DFT results

Na2Ca3Ta2O9 (R32) by DFT-PBE -> enthalpy of formation -2.73 eV/atom
K2SrWO5 (C2, no. 5) by DFT-r2SCAN -> enthalpy of formation -2.40 eV/atom
K2CdCl4 (Cmmm, no. 65) by r2SCAN+rVV10 -> enthalpy of formation -1.91 eV/atom
YCoSn (P-62m, no. 189) by r2SCAN+rVV10 -> enthalpy of formation -0.46 eV/atom
Ni4BP (Pmc21, no. 26) by DFT-r2SCAN -> calculated energy gap 0.00 eV
Ba3SrSnTeS4 (P4/nmm) by DFT-r2SCAN -> volume 32.1 A^3/atom
CaNb2O4 (Pmc21, no. 26) by DFT-HSE06 -> calculated energy gap 2.05 eV
BeCN2 (Pna21) by DFT-r2SCAN -> ρ 3.32 g cm⁻³, signed distance to the hull of all other phases (positive above) 66 meV atom⁻¹, atomization energy per atom 5.72 eV/atom
K2NiF4-type Sr2CrO4, double counting: following, kelvin: 600 by PBEsol+DMFT at 600 K, paramagnetic -> paramagnetic bandgap Eg calculated with DMFT 0.0 eV, DMFT mass enhancement 4.0, DMFT electronic specific heat coefficient per formula unit 103.2 mJ/(mol K²), largest PM-state long-lived site magnetic moment along one axis calculated with DMFT 1.9 μ_B, largest instantaneous local magnetic moment along one axis from DMFT 2.33 μ_B; vs experimental value: Sr2CrO4 (I4/mmm): band gap 0.3 eV (film, in-plane optical conductivity)
Cs7K7As2Te4 (P3m1, no. 156) by DFT-PBE -> total magnetic moment per atom 0.00 μ_B/atom
Mg2MnAs2 (Ibam) by DFT-r2SCAN -> calculated minimum direct band gap 0.39 eV
BaZn(CO3)2 (R-3c, no. 167) by DFT-PBE -> calculated energy gap 3.82 eV
RbAuI2 (I-42m, no. 121) by DD-r2SCANH with spin-orbit coupling -> Eg^dir − Eg (DD-r2SCANH) 0.21 eV
CuZn2AlTe4 (I-42m) by r2SCAN+rVV10 -> total magnetic moment per atom 0.00 μ_B/atom
K2OsI6 (P21/c, no. 14) by DFT-PBE -> total magnetic moment per atom 0.22 μ_B/atom
post-perovskite CaPtO3 by DFT-PBE -> enthalpy of formation -1.58 eV/atom
V3B4 (Immm, no. 71) by DFT-PBE -> enthalpy of formation -0.83 eV/atom; vs experimental value: formation enthalpy -486.6 kJ/mol, or -0.72047 eV/atom (298 K)
WGeP (C2/m) by DFT-r2SCAN -> modulus of elasticity in shear 123.9 GPa, Young modulus 303 GPa
CdIBr (R3m, no. 160) by r2SCAN+D4 -> total magnetic moment per atom 0.00 μ_B/atom
KCrO2 (P63mc, no. 186) by DFT-PBE -> ρ 4.15 g cm⁻³, signed distance to the hull of all other phases (positive above) 50 meV atom⁻¹, atomization energy per atom 4.55 eV/atom
Na2MgSnSe4 (P2/c) by r2SCAN+rVV10 -> ρ 4.54 g cm⁻³, signed distance to the hull of all other phases (positive above) -10 meV atom⁻¹, atomization energy per atom 3.38 eV/atom
Ta4SiTe4 (P4/mcc) by r2SCAN+rVV10 -> total magnetic moment per atom 0.00 μ_B/atom
FeO (Cmcm) by r2SCAN+U -> total magnetic moment per atom 0.00 μ_B/atom
AgScB4S8 (C2) by DFT-r2SCAN -> volume 16.8 A^3/atom